compound & symmetry & case & measured & method & remark & result \\
\hline
rutile FeF2 & P42/mnm & on the r2SCAN+U structure & cohesive energy 4.29 eV per atom (heats of formation) & RPA & - & energy of cohesion 4.29 eV atom⁻¹ \\
monoclinic CuO & C2/c & - & formation enthalpy -155 kJ/mol (298 K, rounded value given as exercise data) & PBE+D3 & - & heat of formation -0.53 eV atom⁻¹ \\
hexagonal lithium iodate & - & - & formation enthalpy -120.31 kcal/mol, or -1.0434 eV/atom (298 K) & DFT (r2SCAN) & - & heat of formation -1.00 eV atom⁻¹ \\
zinc-blende boron monophosphide & F-43m, #216 & - & Debye temperature 1025 K (zincblende) & r²SCAN+D3 & - & speed of sound for longitudinal waves 11.7 km/s; transverse elastic wave velocity 7.67 km/s; characteristic Debye temperature Θ 1104 K \\
monoclinic lanthanum(III) phosphate & - & - & volume 12.66 Å³/atom (diffraction) & DFT (r2SCAN) & - & V/N 12.9 A^3/atom \\
MgAgAs-type ErPdSb & - & - & - & r²SCANh & - & elastic modulus C33 163 GPa; elastic modulus C44 56.7 GPa; elastic modulus C66 56.7 GPa \\
rock-salt lithium fluoride & - & - & shear modulus 48 GPa (cubic, polycrystal, 293 K, isotropic average from single-crystal data), Young's modulus 110 GPa, Poisson's ratio 0.216 (NaCl structure, polycrystal, 298 K, Voigt-Reuss-Hill average of single-crystal constants, from single-crystal elastic constants), C11 118 GPa (single crystal), C12 42 GPa (rock-salt, single crystal, 293 K) & BEEF-vdW & - & shear modulus of a randomly oriented polycrystal 45.7 GPa; effective isotropic Young modulus Y 111 GPa; aggregate Poisson's ratio 0.212; elastic modulus C11 102 GPa; elastic modulus C12 45.2 GPa; elastic modulus C13 45.2 GPa \\
BT4 & Pmmn, #59 & - & - & DFT (r2SCAN) & - & V/N 12.5 A^3/atom \\
perovskite potassium trifluorocobaltate(II) & Pm-3m, #221 & on the r2SCAN+U structure & refractive index 1.475 (at 589 nm) & r²SCAN+U with independent particles and HSE06's gap, at 589 nm & - & optical refractive index 1.51; Δn 0.00208 \\
chalcopyrite copper thiogallate & I-42d, #122 & - & highest zone-centre phonon 372 cm⁻¹ (chalcopyrite, Raman spectroscopy) & revPBE & without LO-TO splitting & highest optical phonon frequency at Γ 330 cm⁻¹ \\
YbAgGe & P-62m, #189 & - & volume 19.81 Å³/atom (diffraction) & hybrid DFT (HSE06) & - & V/N 21.6 A^3/atom \\
NaYTe4O10 & P42/nbc, #133 & - & a = 8.934, c = 13.485 Å (298 K, diffraction) & LAK & - & a-axis lattice constant 9.000 Å; c-axis lattice parameter 13.649 Å \\
alpha-manganic oxide & Pbca, #61 & - & Mn2O3 (ζ, perovskite, P-1): band gap 0.45 eV (direct) & DFT (LDA) & - & calculated electronic band gap 0.00 eV \\
TmAu2 & I4/mmm & - & - & DFT (LDA) & - & heat of formation -0.95 eV atom⁻¹ \\
Sm2Ti2O5S2 & I4/mmm, #139 & on the r2SCAN structure & band gap 2.13 eV & B3LYP & 4f levels left out & calculated smallest direct band-gap energy Eg,dir 2.25 eV \\
thallium lead triiodide & Cmcm, #63 & - & - & PBE0 & - & heat of formation -0.75 eV atom⁻¹ \\